Formula; Space group; Case; Functional; Calculated VBM–CBM gap [eV]; measured
CdZnSe2; P3m1; +3% shear strain between [1-100] and [0001]; HSE06@PBE; 1.60; unstrained CdZnSe2 (alloy, F-43m): band gap = 2.1 eV (experimental value quoted from Adachi's 2009 compilation)
Li2NaGa2; I4/mmm, no. 139; -; PBE; 0.00; -
WMoS2Se2; P-6m2, no. 187; +1% biaxial strain in the (0001) plane, other dimensions held; rev-vdW-DF2; 0.38; WMoS2Se2 (alloy, P63/mmc): optical gap = 1.74 eV (nanostructure, UV-Vis absorbance)
Pd2Ni2GeSi3; Pm, no. 6; -1.5% biaxial strain in the (001) plane, other dimensions held; LAK; 0.00; -
Sn2GeSiO8; Cmm2, no. 35; -1.5% uniaxial strain along [001]; PBEsol; 1.56; -
SnMgO2; P4/nmm, no. 129; -; LDA; 1.41; -
galena (lead(II) sulfide); -; -; B3LYP; 1.53; band gap = 0.42 eV (NaCl type)
CHfSiO6; P1; -; GW (G0W0@PBE); 7.32; -
rocksalt lithium fluoride; -; -0.5% uniaxial strain along [001]; HSE06@PBE; 11.06; unstrained LiF (rock-salt, Fm-3m): band gap = 14.0 eV (approximate)
Ba2YPaO6; Fm-3m, no. 225; at 2.5 GPa; HSE06; 5.57; -
SnSi4C5; Cm, no. 8; -0.5% uniaxial strain along [010]; PBEsol; 0.88; -
BAlNP; Pmc2_1, no. 26; -; HSE06@PBE; 1.54; -
Hf4Ir7Co; C2/m; -; r²SCAN; 0.00; -
Hf2ZrSnSe8; -; nanosheet; LDA; 0.00; -
InGaAlN3; Cmc2_1, no. 36; -; PBE; 1.46; -
Li5AgCl6; P-3m1; -3% uniaxial strain along [1-100]; PBEsol; 3.24; -